Simulation summary

* Ag2GeO3 (P212121), gap: HSE06, wavelength: 589, thickness: 500: r2SCAN calculated Kane energy at the minimum direct band gap 0.05 eV
* SrBi2O4 (C2/m), F on O's site: the study of a defect in HSE06 (with r2SCAN+rVV10's lattice and size correction) acceptor transition level of the defect above the valence band maximum (HSE06) 3.18 eV, min(E_T − E_V, E_C − E_T) for the deepest defect level in HSE06 0.60 eV, F donor level below the conduction band minimum (HSE06) 0.60 eV
* ThSc2 (Cmcm): r2SCAN bulk modulus B 54 GPa
* zinc-blende AlP (F-43m): r2SCAN hydrogenic donor binding energy 56.0 meV, effective donor Bohr radius a_D 13.4 Å, static dielectric constant for point-charge screening 9.5
* Ag16Zn8CrSn7Te8S24(110) surface (Cm): r2SCAN+rVV10 surface formation energy 0.6 J/m^2
* NaPd3B (P6/mmm): r2SCAN formation enthalpy -0.3 eV/atom
* HfTiAl (P63/mmc), (0001) surface: r2SCAN surface formation energy 2.1 J/m^2
* KSCN (Pbcm): r2SCAN density 1.93 g/cm³, formation energy ΔE_cp relative to the most competing phases 32 meV atom⁻¹, cohesive energy 4.57 eV/atom [experiment: density 1.9 g/cm³ (293 K)]
* MnGaF5 (C2/c): r2SCAN formation enthalpy -2.9 eV/atom
* Ti3Cu3O (Fd-3m), (111) surface: r2SCAN fluorine adsorption energy calculated with the r²SCAN functional -2.908 eV
* stannite Cu2ZnSiTe4(001) surface (I-42m): HSE06, as a correction to r2SCAN+rVV10 (remark: about 0.3 eV more on a face of like energy) ionization energy I from DFT-HSE06 4.78 eV, hybrid-functional (HSE06) electron affinity at the most stable facet 3.75 eV
* MgTe (Fm-3m): HSE06 calculated direct gap E_g^dir 3.04 eV, calculated electronic band gap E_g with SOC included 0.77 eV [experiment: MgTe (F-43m): band gap 3.6 eV]
* Bi2MgTe4 (R-3m): vdW-DF-cx cell volume per atom 32 Å3/atom
* InGaSnO5 (Pnma): r2SCAN magnetic moment 0.0 Bohr magnetons per atom
* BiGaO3 (Pnma), (010) surface: band alignment (HSE06, as a correction to r2SCAN+U+rVV10) (remark: about 1.0 eV less on a face of like energy) HSE06 CBO vs. CdTe at the lowest-energy facet 2.34 eV
* Y4TeS2 (Cmcm): r2SCAN+rVV10 shear modulus μ 22 GPa, Young's modulus 61 GPa
* LiTbS2 (R-3m): r2SCAN electron density-of-states effective mass 1.14 m_0, density of states effective mass of holes m_dh 2.20 m_0, minimum energy separation to the next conduction band for states near the CBM 3.04 eV, m*_e along the lightest axis 0.43 m_0, effective electron mass m_n* in the direction of largest mass 0.51 m_0, energy separation between the CBM and the opposite-spin conduction band edge 0.00 eV
* La3LuSe6(100) surface (Pnnm): r2SCAN (remark: may be polar) surface formation energy 0.7 J/m^2
* Ga4TiO8 (C2/m), hydrogen at an interstitial site (H_i): the study of a defect (r2SCAN, against HSE06's band edges, with one trapped carrier's self-interaction removed) formation energy of the defect with the Fermi level at mid-gap, under growth conditions that favour it -0.39 eV
* Li2HfTeO6 (R3): r2SCAN+rVV10 calculated band gap E_g 4.0 eV [experiment: band gap 3.98 eV (powder)]
* RuTaO4 (I41md): r2SCAN formation enthalpy -2.2 eV/atom
* Mn3Ir5 (Cmmm): r2SCAN minimum site-exchange energy of two unlike atoms -0.07 eV
* YScSe3 (Pnma): r2SCAN cell volume per atom 24 Å3/atom
* hexagonal La2O3 (P-3m1): G0W0 from r2SCAN calculated G0W0 band gap 5.76 eV [experiment: band gap 5.4 eV]